First-principles data

SevenNet-l3i5 (machine-learned potential) predicts that Bi₃Sb₅ (R3m) has a shear modulus (Hill average) of 13.04 GPa, a Young's modulus (Hill average) of 35.20 GPa, an elastic constant C11 of 63.37 GPa, an elastic constant C12 of 29.66 GPa, an elastic constant C13 of 32.10 GPa and an elastic constant C33 of 43.46 GPa.
PET-OMat-S (machine-learned potential) predicts that rock salt RbCl has a shear modulus (Hill average) of 7.67 GPa, a Young's modulus (Hill average) of 19.53 GPa, an elastic constant C11 of 31.66 GPa, an elastic constant C12 of 5.67 GPa, an elastic constant C44 of 5.31 GPa and a Poisson's ratio (Hill average) of 0.273. In experiments on it, the shear modulus is 7.73 GPa (rock salt, 300 K, Hill average from single-crystal stiffnesses, ultrasonic pulse), the Young's modulus is 21 GPa (cubic, polycrystal, 293 K), the C11 is 36.24 GPa (cubic, single crystal, 300 K), the C12 is 6.3 GPa (rocksalt), the C44 is 4.7 GPa (295 K) and the Poisson's ratio is 0.29 (cubic, polycrystal, 293 K).